Simulation summary

TPSS gives NbIr in Pmma a calculated band gap of 0.0 eV. When NbIr (phase not stated) is measured, the band gap is 0 eV (a metal, no gap).

PBE0@PBE predicts that tetragonal BaCdFSb in P4/nmm has a calculated band gap of 1.5 eV.

rev-vdW-DF2 gives monoclinic ordered GeS<sub>0.5</sub>Se<sub>0.5</sub> in P2<sub>1</sub>/m (+3.6% biaxial strain in the (001) plane) a calculated band gap of 1.0 eV. As measured, unstrained GeS0.5Se0.5 (alloy, Pnma) has a band gap of 1.38 eV (polarised absorption and photoreflectance).

PBEsol predicts that hexagonal Co<sub>6</sub>NiPt in P-6m2 (-0.8% uniaxial strain along [0001]) has a calculated band gap of 0.0 eV.

PBE predicts that rhombohedral C<sub>2</sub>FeNiO<sub>6</sub> in R-3 (remark: not the ground state) has a calculated band gap of 0.0 eV.

PBE0 predicts that tetragonal As<sub>3</sub>RbZn<sub>4</sub> in P4/mmm (-0.75% biaxial strain in the (001) plane) has a calculated band gap of 1.3 eV. Measurements on unstrained As3RbZn4 (P4/mmm) find a band gap of 0.58 eV (polycrystal, Arrhenius fit of intrinsic resistivity above 595 K).

rev-vdW-DF2 predicts that monoclinic Al<sub>2</sub>AsGa<sub>3</sub>Sb<sub>4</sub> in Cm (-3% biaxial strain in the (001) plane) has a calculated band gap of 0.4 eV.

PBEsol predicts that hexagonal C<sub>2</sub>SiV in P6<sub>3</sub>mc (-2.25% uniaxial strain along [1-100]) has a calculated band gap of 0.0 eV.

PBE+D3 predicts that NaBS2 in P21/c (+1.5% biaxial strain in the (001) plane) has a calculated band gap of 2.1 eV.

HSE06@PBE gives monoclinic aluminum tantalate in C2/m (-3% biaxial strain in the (001) plane) a calculated band gap of 6.1 eV.

GW (G0W0 from LDA) gives t-zirconia a calculated band gap of 5.8 eV. Experimentally, ZrO2 (P42/nmc) has a band gap of 5.8 eV (tetragonal).

PBEsol gives monoclinic hafnium oxide in P2<sub>1</sub>/c a calculated band gap of 3.9 eV. When it is measured, the band gap is 5.8 eV (monoclinic).